Computed values

| compound | space group | lab value | method | volume [Å³/atom] |
|---|---|---|---|---|
| intermetallic Co2NiAg | I4/mmm | - | PET-OMat-S (machine-learned potential) | 12.6 |
| intermetallic Pd5AuBi2 | I4/mmm | - | PET-OMAD-S (machine-learned potential) | 17.3 |
| MoCrAsP3 | Cm | - | r2SCAN | 14.3 |
| InBi3S2SeTe3 | Imm2 | - | MACE-MPA-0 (machine-learned potential) | 30.2 |
| RbBa2BiO5 | Immm | - | HSE06 | 18.9 |
| intermetallic Rh2AgAu3Zn6 | I4mm | - | PBEsol | 14.5 |
| intermetallic TiNbMn4 | P-3m1 | - | MACE-MPA-0 (machine-learned potential) | 12.9 |
| Fe2Sn3Pb | Fmm2 | - | r2SCAN | 20.3 |
| intermetallic NiAg2Cu4 | Cm | - | PBEsol | 12.7 |
| Sn3Au6In2Sr4Ge5 | Fmm2 | - | r2SCAN | 23.5 |
| intermetallic Fe8InGaAl6 | Fmmm | - | PBEsol | 12.0 |
| TaAgCu2SSe3 | Cm | - | PET-OMat-S+D3(BJ) (machine-learned potential) | 23.1 |
| PdRb2BrCl2I | Amm2 | - | LAK | 35.3 |
| Pb3SSeTe | P21/m | - | PBEsol | 32.1 |
| intermetallic ZrHfTa3Co | I4/mmm | - | r2SCAN | 18.0 |
| Zr2Ru3NiSiGe2 | Pm | - | PBEsol | 15.1 |
| sodium silver zirconium selenide NaAg3ZrSe4 | P-43m | - | HSE06 | 28.5 |
| TiZrHfS4Se2 | Cm | - | r2SCAN+D3(BJ) | 22.3 |
| Nb2Mo3 | C2/m | - | r2SCAN | 16.5 |
| lanthanum fluoride LaF3 | P63/mmc | volume = 13.70 Å³/atom (diffraction) | r2SCAN | 13.7 |
| Rh3Co2RuMoTa | Pm | - | SOGGA | 13.1 |
| Ti2Rh6B | Fm-3m | - | PET-OMat-S (machine-learned potential) | 13.6 |
| AgSn2Se3 | Immm | - | r2SCAN | 24.4 |
| Ti6Cu4InPb5 | Amm2 | - | HSE06 | 18.5 |